Simulation summary

HISS predicts that a (100)-oriented surface of ordered AlP0.6As0.4 [C2] (8.8 Å film) has an ionization energy of 5.78 eV. HSE06@PBE predicts that a 2D slab of ordered PbS0.5Te0.375Se0.125 (remark: doubtful) has an ionization energy of 4.51 eV. HISS predicts that a (11-20)-oriented surface of NaGeP [P63mc] (10.9 Å film) has an ionization energy of 4.14 eV. r2SCAN+D4 gives the (010) surface of Al5P4As [Cm] (7.8 Å film) an ionization energy of 5.94 eV. DFT-r2SCAN gives a (100)-oriented surface of CdCs2GeTe4 [I-42m] (9.0 Å film) an ionization energy of 5.34 eV. vdW-DF2 gives a (110)-oriented surface of AuTlI6 [C2/m] (12.9 Å film) an ionization energy of 6.23 eV. DFT-r2SCAN gives a (10-10)-oriented surface of CuRbCs4Sb2 [R-3m] (9.1 Å film) an ionization energy of 1.41 eV. HISS+SOC gives a (001)-oriented surface of PdCs2H2 [Pnnm] (13.6 Å film) an ionization energy of 3.36 eV. DFT-PBEsol gives the (100) surface of Cs2YbCl4 [I4/mmm] (10.6 Å film) an ionization energy of 1.91 eV. HISS gives a (010)-oriented surface of RbCl2F [Cm] (11.5 Å film) an ionization energy of 7.75 eV. DFT (LDA) gives a 2D slab of ordered In0.5Ga0.5S0.5Se0.5 [P3m1] (2 layers) an ionization energy of 6.04 eV. TASK gives a (111)-oriented surface of ceria (CeO2) [Fm-3m] (12.5 Å film) an ionization energy of 6.36 eV. Experiment gives CeO2 (Fm-3m) an ionisation energy of 7.55 eV (film, (111) face, photoelectron spectroscopy). DFT (LDA) predicts that a (100)-oriented surface of ordered Mg0.2Cd0.4Hg0.4S [I-4m2] (8.3 Å film) has an ionization energy of 5.89 eV. rVV10 gives a 2D slab of VMg2I6 [P-31m] (1 layer) an ionization energy of 4.99 eV. DFT-HSE06 gives the (100) surface of SrFeO2Cl [C2/m] (9.5 Å film) (remark: not the ground state) an ionization energy of 6.52 eV. DFT-PBEsol predicts that a (11-20)-oriented surface of ordered Ba0.5Sr0.5Se0.5Te0.5 [R3m] (9.3 Å film) has an ionization energy of 4.13 eV. HISS+SOC predicts that a (010)-oriented surface of Ag2SiTe3 [Cc] (13.3 Å film) has an ionization energy of 5.86 eV. DFT-PBEsol predicts that a (110)-oriented surface of In2F3 [C2/m] (8.2 Å film) has an ionization energy of 5.31 eV. DFT-r2SCAN predicts that a (100)-oriented surface of AuNa3O2 [P42/mnm] (9.7 Å film) has an ionization energy of 3.64 eV. DFT (LDA) predicts that a (11-20)-oriented surface of AgBaP [P63/mmc] (11.1 Å film) has an ionization energy of 3.70 eV. HLE16 gives the (11-20) surface of B2PSb [R3m] (8.6 Å film) an ionization energy of 6.07 eV. DFT (LDA) predicts that a (100)-oriented surface of SnHgNa2Se4 [I-4] (16.8 Å film) has an ionization energy of 5.79 eV. TM predicts that a (010)-oriented surface of AuLaSrSTe2 [Cmcm] (7.2 Å film) has an ionization energy of 4.11 eV. DFT-r2SCAN predicts that the (010) surface of Rb2CaZn2S4 [C2/m] (4.0 Å film) has an ionization energy of 4.62 eV. rVV10+SOC predicts that a 2D slab of UO2F2 [R-3m] (1 layer) has an ionization energy of 8.96 eV. DFT-PBEsol predicts that a (001)-oriented surface of HfAs [Cmcm] (4.4 Å film) has an ionization energy of 4.27 eV. DFT-HSE06 gives the (010) surface of Cd4HgS3Se2 [R3m] (4.2 Å film) an ionization energy of 6.36 eV. DFT (LDA) predicts that the (001) surface of CdGa2GeO6 [C2/c] (10.5 Å film) has an ionization energy of 7.24 eV. DFT-PBEsol gives a (001)-oriented surface of InAuTe2 [I-42m] (20.7 Å film) an ionization energy of 5.52 eV. HISS predicts that the (11-20) surface of O3-NaTiS2 [R-3m] (6.9 Å film) has an ionization energy of 4.29 eV. TASK gives a 2D slab of ZrS2Br2 an ionization energy of 6.50 eV. optB88-vdW predicts that a sheet of WMoSe2Te2 [Cm] (1 layer) has an ionization energy of 5.01 eV.